Calculated properties

We ran r2SCAN with HSE06 band edges on a Cd-on-Ga antisite in AgCd2GaS4 (Pmn2_1, orthorhombic) and found that its unpaired electrons (charge 0) is 1 and its unpaired electrons (charge -1) is 0.00.

When the (10-11) facet of BaPdAs (P-6m2, hexagonal) (As termination above Ba) is calculated with r2SCAN+rVV10, the work function is 3.6 eV.

We ran r2SCAN+rVV10 on a random alloy of Hg0.5Mn0.5Se (F-43m) and found that its mixing energy is 9.8 meV/atom, its interaction parameter is 0.079 eV per shared site, its net spin moment is 0.00 μB/atom, its density is 6.43 g/cm³ and its volume above Vegard's law is 0.0 %.

When the (111) facet of CuMnVO4 (Cmcm, orthorhombic) (half a plane of Mn termination above O, from the bulk band edges) is calculated with r2SCAN+U, the electron affinity is 4.2 eV.

When the (010) surface of CHKN2 (P212121) (ending in H over H and CN2, from the bulk band edges) is calculated with DFT-HSE06, the electron affinity is 0.1 eV.

When an As vacancy defect in Ta4Co5As5 (I-4, tetragonal) (2c position, (x, y, z) = (0, 0.5, 0.25), growth chemical potentials minimizing the defect's E_form) is calculated with r2SCAN with HSE06 band edges (remark: further charges may be stable), the formation energy with Fermi level in mid gap is 4.16 eV.

When an O vacancy defect in MgSe2O5 (Pbcn, orthorhombic) (Wyckoff position 8d at (0.19, 0.21, 0.16), chemical potential limit that minimizes the defect formation energy) is calculated with r2SCAN with HSE06 band edges (remark: further charges may be stable), the formation energy with Fermi level in mid gap is 1.40 eV.

We ran r2SCAN with HSE06 band edges on Zr substituting for Tb in TbSF (P4/nmm, tetragonal) (remark: further charges may be stable) and found that its unpaired electrons outside 4f shells (charge +1) is 0.00 and its unpaired electrons outside 4f shells (charge 0) is 1.

When a random alloy of Ti2Al0.5In0.5C (P63/mmc) is calculated with DFT-r2SCAN, the volume is 14 Å³ per atom.

When the (031) facet of Y4Zr3O12 (P-1, triclinic) (ZrO2 termination above Y4ZrO8, from the bulk band edges) is calculated with DFT-HSE06, the electron affinity is 0.6 eV.

We ran DD-RSH-CAM on K substituting for Ba in Ba2BiInSe5 (Cmc2_1, orthorhombic) (on the 4a site, fractional coordinates 0, 0.13, 0.37) and found that its transition level above valence band (+1/-1) is 0.34 eV and its transition level below conduction band (+1/-1) is 1.69 eV.

When N substituting for O in DyBi2O4I (P4/mmm, tetragonal) is calculated with r2SCAN with HSE06 band edges (remark: 4f levels left out), the transition level above valence band (+3/+2) is 0.40 eV, the transition level below conduction band (+3/+2) is 1.77 eV, the transition level above valence band (0/-1) is 0.92 eV and the transition level below conduction band (0/-1) is 1.25 eV.

We ran DFT-r2SCAN on NiSi3P4 (I-42m) and found that its volume is 17 Å³ per atom. Measurements on it find a volume of 17.22 Å³/atom (diffraction).

We ran DFT-r2SCAN on the (11-1) facet of β-SbO2 (O (out of SbO) termination above Sb (out of SbO) and O) and found that its computed gap at face is 2.82 eV.

We ran DFT-HSE06 on a complex of an interstitial H atom and Ge substituting for Si in β-Si3N4 (P6_3/m, hexagonal) (remark: some electrons of Ge_Si–H_i(-3) may be the host's own) and found that its net spin moment (charge -3) is 0 μB.

When In2IrO6 (P42/mnm) is calculated with DFT-r2SCAN, the energy above hull is 62 meV/atom, the cohesive energy is 4.50 eV/atom, the density is 7.79 g/cm³ and the formation energy with spin-orbit coupling is -1.301 eV/atom.

We ran r2SCAN with HSE06 band edges on an interstitial Mo atom in sinoite (Si2ON2) (remark: further charges may be stable) and found that its transition level above valence band (-1/-3) is 5.57 eV and its transition level below conduction band (-1/-3) is 1.04 eV.

When an O vacancy defect in Bi2S6O21 (P-1, triclinic) (crystallographic site 2i, (x, y, z) = (0.23, 0.7, 0.03)) is calculated with DFT-HSE06 (remark: further charges may be stable), the zero phonon line (hole capture at charge -1) is 4.02 eV, the relaxation energy (hole capture at charge -1) is 2.03 eV, the mean phonon energy (hole capture at charge -1) is 74 meV, the classical barrier to nonradiative capture (hole capture at charge -1) is 0.49 eV, the emission peak if radiative (hole capture at charge -1) is 1.99 eV and the emission width at 300 K (hole capture at charge -1) is 0.96 eV.

When the (11-20) facet of mcconnellite (CuCrO2) (CuCrO2 termination above CuCrO2) is calculated with r2SCAN+U, the surface energy is 1.6 J/m².

We ran r2SCAN+U on the (001) facet of BaFe4InO7 (P2_1, monoclinic) (Fe termination above O, from the bulk band edges) and found that its electron affinity is 3.9 eV.

We ran r2SCAN+U on a configurationally random alloy of Mn0.75V0.25O2 (Pnma, orthorhombic) and found that its formation energy is -2.0 eV per atom.

We ran DFT-HSE06 on the (110) surface of DyNiBi (F-43m) (ending in DyNiBi over DyNiBi, from the bulk band edges) (remark: 4f levels left out) and found that its ionization energy is 3.6 eV.

When a neutral Ti vacancy defect in BaSr3Ti4O12 (I4mm, tetragonal) (titanium chemical potential at its upper limit) is calculated with DFT-r2SCAN, the formation energy is 14.0 eV.

When a complex of Y substituting for Zr and Ga substituting for Hf in HfZrO4 (Pc, monoclinic) (ordered alloy) is calculated with DFT-HSE06 (remark: the host may rearrange around Ga_Hf–Y_Zr(+1); the host may rearrange around Ga_Hf(+1)), the binding energy (positive if they attract) (Ga_Hf(+1) + Y_Zr(0) → Ga_Hf–Y_Zr(+1)) is 1.22 eV.